Simulation summary

At the r²SCAN level, YSc2Ni3 (space group P4/mmm) shows a cell volume per atom of 16.7 Å3/atom.
At the GFN1-xTB (tight binding) level, Si2CN4 (space group Aea2) (+1% biaxial strain in the (001) plane) shows a cell volume per atom of 14.5 Å3/atom.
At the PET-OMat-S (machine-learned potential) level, Si7C (space group I-42m) shows a cell volume per atom of 17.4 Å3/atom.
At the PET-OMat-S (machine-learned potential) level, trigonal YSc2In3N6 (space group P-3m1, #164) shows a cell volume per atom of 12.8 Å3/atom.
At the r²SCAN level, cubic Sc6Sn2N (space group Fm-3m, #225) shows a cell volume per atom of 20.2 Å3/atom.
At the r²SCAN level, hexagonal CdZnSSe (space group P6_3mc, #186) shows a cell volume per atom of 24.0 Å3/atom.
According to r²SCAN, orthorhombic ZrPd3Au2 (space group Cmmm, #65) has a cell volume per atom of 16.5 Å3/atom.
According to GGA-PBEsol, triclinic Hg4AsP7 (space group P1, #1) has a cell volume per atom of 23.0 Å3/atom.
According to r2SCAN+SOC, hexagonal ScZrCu4Ga2 (space group P-6m2, #187) has a cell volume per atom of 15.1 Å3/atom.
According to LDA, cubic ScPtPdIn (space group F-43m, #216) has a cell volume per atom of 16.6 Å3/atom.
At the WC level, tetragonal AgGaSe2 (silver gallium selenide) (space group P-4m2, #115) (+2.4% uniaxial strain parallel to [110]) shows a cell volume per atom of 24.6 Å3/atom. Measurements on unstrained AgGaSe2 (I-42d) find a volume of 24.42 Å³/atom (diffraction).
According to GGA-PBEsol, CoCuSn2 (space group P-3m1) has a cell volume per atom of 17.3 Å3/atom.